Computed values

Measurements on unstrained CdS (P63mc) find a band gap of 2.4 eV (bulk). We ran r²SCAN+SOC on CdS (P63mc) (on the lattice of CdSe) and found that its calculated E_gap is 1.29 eV.
We ran PBE on Al2Cu2Se3Te (C2, No. 5) (+1.6% uniaxial strain along [100]) and found that its electron band mass is 0.11 m_0.
We ran WC on GeO4Sn (Cmmm, No. 65) (-1.5% biaxial strain in the (010) plane) and found that its electron band mass is 0.19 m_0.
When ClCsI2Sr (P4/mmm, No. 123) is calculated with PBE, the volumetric mass density is 3.497 g/cc, the mean NN distance is 3.304 Å, the lattice parameter along the a axis is 6.548 Å, the c is 5.646 Å and the mean distance between the strontium site and the 6 closest atoms is 3.124 Å.
We ran optB88-vdW on PtSTe (R3m, No. 160) (remark: doubtful) and found that its density of electronic states g(E) within roughly 0.2 eV on either side of the Fermi level is 0.633 states/eV per atom.
When chalcopyrite copper gallium selenide (+2% uniaxial strain along [110]) is calculated with PBEsol, the mean strain normal to the load axis is -0.602 %.
When O7SiTiY2 (Cm, No. 8) is calculated with PBEsol, the V/N is 13.7 A^3/atom.
When rhombohedral O8P2Pb3 is calculated with PBE0@PBE, the calculated minimum direct band gap is 5.558 eV.
We ran PBE+D3(BJ) on PtS4Zr (P2/m, No. 10) (-0.8% biaxial strain in the (100) plane) (remark: without LO-TO splitting) and found that its top zone-centre optical mode is 345 cm-1.
When Co2FeNi3 (P2/m, No. 10) (+1.5% biaxial strain in the (001) plane, other dimensions held) is calculated with EAM (force field), the energy relative to the unstrained structure is 6.157 meV/atom and the mean biaxial stress (tension positive) is 5.575 GPa.
When CdI2-type hafnium diselenide (at 1 GPa) is calculated with r²SCAN+rVV10, the V/N is 24.5 A^3/atom.
Experiment gives Si (Fd-3m) a volume of 20.02 Å³/atom (298 K, diffraction). We ran optB86b-vdW on open-framework silicon (Si24) and found that its V/N is 21.8 A^3/atom.
When CdO6Si2Sn (C2/c, No. 15) is calculated with LDA, the calculated minimum direct band gap is 3.043 eV.
Measurements on CrVO4 (Cmcm) find an ordered moment of 2.1 μB (powder, for Cr, 4.2 K, low-resolution neutron diffraction). When chromium orthovanadate (Cmmm, No. 65) is calculated with PBEsol, the density of electronic states g(E) within roughly 0.2 eV on either side of the Fermi level is 0.364 states/eV per atom, the spin polarization near E_F is 96.47 % and the maximum site-projected spin moment is 2.200 μB.
When an isolated sheet of BiSb2ScTe6 (+0.5% biaxial strain in its plane) is calculated with PBEsol, the mean NN distance is 2.943 Å, the vertical height h between the lowest and highest atoms is 7.272 Å, the distance from bismuth to the closest atom in its first coordination shell is 2.961 Å and the longest center-to-vertex distance in the Bi coordination polyhedron is 3.290 Å.
We ran PBE+U on CrNa2O3 (Fddd, No. 70) and found that its heat of formation is -1.99 eV atom⁻¹.